Simulation summary

crystal & symmetry & system & method & remark & result & experiment \\
\hline
FeAsTe & P21/c & - & r²SCAN & - & Fe-projected mean phonon frequency 266 cm⁻¹; As-projected mean phonon frequency 199 cm⁻¹; Te-projected mean phonon frequency 148 cm⁻¹ & - \\
tetragonal Ag4SiO4 & P4_2/n, No. 86 & - & r2SCAN + SOC & The undoped crystal's own electrons and holes change the coefficient by 10 μV/K or more up to 10¹⁸ per cm³ at 900 K, and the second set's often at heavier doping and lower temperature too. Those values hang on the gap, and on giving electrons and holes the same relaxation time. r2SCAN usually makes a gap too narrow. HSE06 gives these bands a gap of 1.84 eV & S (undoped, 600 K) -240 uV/K; S (undoped, 900 K) -228 uV/K & - \\
orthorhombic ZrPdGe & Pnma, No. 62 & - & r²SCAN & - & single-axis rms displacement u_rms (Zr, 0 K) 0.035 angstrom; single-axis rms displacement u_rms (Pd, 0 K) 0.036 angstrom; single-axis rms displacement u_rms (Ge, 0 K) 0.037 angstrom & - \\
Cd2Zn2TeSe3 & C2 & electrons & HSE06 + SOC & - & thermoelectric power (TEP) at 900 K with doping of 1e+18 per cubic centimetre -372 uV/K; thermoelectric power (TEP) at 900 K with doping of 1e+19 per cubic centimetre -187 uV/K; thermoelectric power (TEP) at 900 K with doping of 1e+20 per cubic centimetre -64 uV/K & - \\
monoclinic PdSO4 & C2/c, No. 15 & at 600 K & r²SCAN & - & ω at 50% κph accumulation (100 nm grains) 58 cm⁻¹; ω at 90% κph accumulation (100 nm grains) 188 cm⁻¹ & - \\
trigonal CaZn2F6 & P-31m, No. 162 & at 300 K & r²SCAN & - & lattice thermal conductivity 5.2 W/m-K; monoisotopic lattice thermal conductivity 5.2 W/m-K; polycrystalline lattice thermal conductivity (100 nm grain size) 3.9 W/m-K; lattice thermal diffusivity 1.8 mm²/s; CV/V 2.79 MJ/(m³ K); heat-capacity-weighted phonon–phonon linewidth in per cent of frequency 3.1 & - \\
monoclinic Dy2O2(SO4) & C2/c, No. 15 & at 600 K & r²SCAN & - & frequency at 50% cumulative lattice thermal conductivity 79 cm⁻¹; frequency at 90% cumulative lattice thermal conductivity 471 cm⁻¹ & - \\
orthorhombic AgC2N3 & Pnma, No. 62 & - & r2SCAN+rVV10 & - & volume 13.7 Å3/atom & volume 14.53 Å³/atom (diffraction) \\